Calculated properties

1. trigonal Te (P3121), (10-11) surface, 9.6 Å film: WC electron work function 4.39 eV; vs expt.: Te (P3121): work function = 5 eV (photoelectric)
2. HfTiC2(010) slab (Pmmn, No. 59), film 9.1 angstroms in thickness: PBE electron work function 4.14 eV
3. NiZnAl4 (I422), (100) surface, 12.1 Å film: PBEsol electron work function 4.29 eV
4. hcp copper(0001) slab, film 6.3 angstroms in thickness: PW91 electron work function 4.46 eV; vs expt.: Cu (Fm-3m): work function = 4.59 eV
5. BiSbSe2Te, I substituting for Te in a sheet, 25% I: r2SCAN electron work function 4.54 eV
6. titanium aluminide(11-20) slab (P-6m2, No. 187), film 10.1 angstroms in thickness: r2SCAN electron work function 3.46 eV
7. VNiSi(110) slab (F-43m, No. 216), film 5.8 angstroms in thickness: PBE electron work function 4.57 eV
8. orthorhombic TiNiSi(100) slab (Pnma, No. 62), film 6.2 angstroms in thickness: PBE electron work function 4.59 eV
9. MgTaN2, (110) film, about 9 Å thick ({100} on the underlying cubic axes), with Zn for the outermost Mg: WC (remark: doubtful) electron work function 3.11 eV
10. TiSnSe4 (P2/m, No. 10), isolated sheet, N = 2 layers: PBE electron work function 5.69 eV
11. Ti2Ag(110) slab (I4/mmm, No. 139), film 16.1 angstroms in thickness: PBE electron work function 3.85 eV
12. MgIn5 (P-62m), (10-10) surface, 10.1 Å film: PBE electron work function 3.95 eV
13. SrLaBi(100) slab (I4/mmm, No. 139), film 4.9 angstroms in thickness: PBE electron work function 2.73 eV
14. TaNbCN (Imm2), (100) surface, 6.0 Å film: PBEsol electron work function 3.88 eV
15. LaPtNiSi2(100) slab (I4mm, No. 107), film 4.2 angstroms in thickness: PBEsol electron work function 4.13 eV
16. hcp Ru (P63/mmc), (0001) surface, 12.9 Å film: r2SCAN electron work function 5.00 eV; vs expt.: work function = 5.4 eV ((0001) face)
17. TaWMo (P3m1), (11-20) surface, 11.3 Å film: PBE electron work function 4.62 eV
18. Zr3S4Se2, neutral Se vacancy in a sheet, 27-atom cell: MS2 electron work function 5.06 eV
19. MoPt2-type VPt2(010) slab, film 3.8 angstroms in thickness: PBE electron work function 5.50 eV
20. RuIr (C2/m), (100) surface, 4.4 Å film: r2SCAN electron work function 5.27 eV
21. YGa2, (11-20)-oriented slab, around 13 angstroms thick, outermost gallium swapped out for lead: WC electron work function 4.02 eV
22. Au2InGa2(0001) slab (P63/mmc, No. 194), film 19.3 angstroms in thickness: LDA electron work function 4.29 eV
23. Bi3SbTe6, neutral Bi on the Te site (site 2 of 6) in a sheet, supercell of 20 atoms: PBE+D3 (remark: doubtful) electron work function 4.96 eV
24. TiWGe2Si2(100) slab (C2, No. 5), film 6.2 angstroms in thickness: r2SCAN electron work function 4.43 eV